Computed values

Re2SSe3 in P-3m1
functional: PBE+D3(BJ)
density: 9.715 g/cm³
mean distance to the nearest neighbour: 2.484 Å
lattice constant a: 3.154 Å
lattice constant c: 25.45 Å
mean distance from the Re site to its 6 nearest neighbours: 2.503 Å

Hf4ZrSe9Te in P3m1
functional: vdW-DF-cx
remark: doubtful: it includes the strain energy of another functional's geometry
formation energy: -1.35 eV per atom

Ti2P4Se in P-6m2
functional: PET-MAD-S 1.6 (machine-learned potential)
volume: 22.8 Å³ per atom

NaCrWS4 in P2/m
functional: PBE
mean distance from the Na site to its 2 nearest neighbours: 2.850 Å

Mg3ZnO4 in P4/mmm
functional: PBE
lattice constant a: 3.022 Å
lattice constant c: 8.537 Å
density: 4.308 g/cm³
mean distance to the nearest neighbour: 2.124 Å

CuGaCl4 in P2/m
functional: PET-OMAD-S+D3(BJ) (machine-learned potential)
remark: without LO-TO splitting
highest zone-center phonon frequency: 310 cm⁻¹

MoAl2 in P4/mmm
functional: r²SCAN
remark: without LO-TO splitting
highest zone-center phonon frequency: 380 cm⁻¹

VMn in Pm-3m
functional: PBE
volume: 11.9 Å³ per atom
lab value: volume 12.19 Å³/atom (diffraction)

ice VIII (H2O) in I41/amd, -0.5% biaxial strain in the (001) plane
functional: GW (G₀W₀@PBE)
computed smallest direct gap: 8.900 eV
lab value: unstrained H2O (ice, P63/mmc): optical gap 7.4 eV (ultraviolet absorption edge)

CsTlFBr in P4mm
functional: PBE
remark: without LO-TO splitting
highest zone-center phonon frequency: 206 cm⁻¹

CoPt4Al7 in P2/m, at 4 GPa
functional: LDA
density of states within about 0.4 eV of the Fermi level: 0.447 states/eV per atom

Cs2Sb2Ni2O7 in P-3m1
functional: r²SCAN
net magnetic moment: 0.00 μB per atom

wurtzite indium monoantimonide, -0.5% biaxial strain in the (0001) plane
functional: PBEsol
computed band gap: 0.00 eV
lab value: unstrained InSb (zincblende, F-43m): band gap 0.18 eV (298 K)

Li2La2Ti3O10 in I4/mmm, +2% biaxial strain in the (110) plane
functional: PET-OMat-S (machine-learned potential)
energy relative to the unstrained cell: 6.639 meV/atom
mean in-plane stress, positive in tension: 4.407 GPa

scandium orthoaluminate in R-3c, at 10 GPa
functional: PBEsol
volume: 9.0 Å³ per atom
lab value: ScAlO3 (Pnma) at ambient pressure: volume 9.30 Å³/atom (diffraction)

trigonal tellurium, -2.4% biaxial strain in the (0001) plane
functional: r2SCAN+D3(BJ)
lowest optical phonon at the zone centre (negative if imaginary): 88.14 cm⁻¹

B1 hafnium(III) nitride
functional: optB88-vdW
density of states within about 0.2 eV of the Fermi level: 0.309 states/eV per atom
mean Fermi velocity: 10.85 10⁵ m/s

ZnN2H4Te in P21
functional: HSE06@PBE
computed band gap: 3.23 eV

Ga2AlN3 in P3m1, P3m1 order with 33% unlike pairs
functional: PBEsol
volume: 11.1 Å³ per atom

Hf4CN3 in Cmmm, +3% biaxial strain in the (100) plane
functional: PBEsol
density of states within about 0.2 eV of the Fermi level: 0.267 states/eV per atom
energy relative to the unstrained cell: 34.74 meV/atom
mean in-plane stress, positive in tension: 15.49 GPa

Cd3Zn3S5Te in P3m1
functional: Stillinger-Weber (force field)
bulk modulus: 85 GPa

RuPdIr2Ge4 in Pm
functional: SevenNet-0 (machine-learned potential)
remark: doubtful: it relaxed to a cell whose proportions differ from the given one's by over 8%
volume: 16.1 Å³ per atom

cubic perovskite yttrium monoaluminate
functional: PBE
volume: 10.3 Å³ per atom
lab value: YAlO3 (P63/mmc): volume 12.34 Å³/atom (diffraction)

Zr5CN4 in C2/m, +1% biaxial strain in the (001) plane
functional: PBEsol
lattice constant a: 10.85 Å
lattice constant b: 3.270 Å
lattice constant c: 7.905 Å
density: 7.147 g/cm³
mean distance to the nearest neighbour: 2.277 Å
shortest distance from Zr to its first shell of neighbours: 2.265 Å

Al8P7As in Cm
functional: r²SCAN
mean distance from the Al site to its 4 nearest neighbours: 2.380 Å

Mn4CoGe3 in P-31m
functional: PBE
lattice constant a: 7.119 Å
lattice constant c: 4.911 Å

Sn6PAs3 in R-3m
functional: PBEsol
formation energy: 0.18 eV per atom

GeSc2Se4, sheet, +1.5% biaxial strain in its plane
functional: LDA
computed band gap: 0.00 eV

LuOs2Si2 in I4/mmm, -3% biaxial strain in the (100) plane
functional: PBEsol
density of states within about 0.2 eV of the Fermi level: 0.536 states/eV per atom
energy relative to the unstrained cell: 31.53 meV/atom
mean in-plane stress, positive in tension: -10.61 GPa

MoCrNi2 in P4/mmm, -2.4% biaxial strain in the (001) plane
functional: PBE
remark: doubtful
mean Fermi velocity: 2.827 10⁵ m/s
energy relative to the unstrained cell: 17.20 meV/atom
mean in-plane stress, positive in tension: -9.913 GPa

zinc monoxide in F-43m, +3% uniaxial strain along [111]
functional: PET-OMat-S (machine-learned potential)
energy relative to the unstrained cell: 5.851 meV/atom
uniaxial stress, positive in tension: 5.178 GPa

Si3C2Ge in Cm
functional: r²SCAN
lattice constant a: 12.10 Å
lattice constant b: 3.293 Å
lattice constant c: 8.295 Å
density: 3.784 g/cm³
mean distance to the nearest neighbour: 1.976 Å
β of the conventional cell: 106.2 °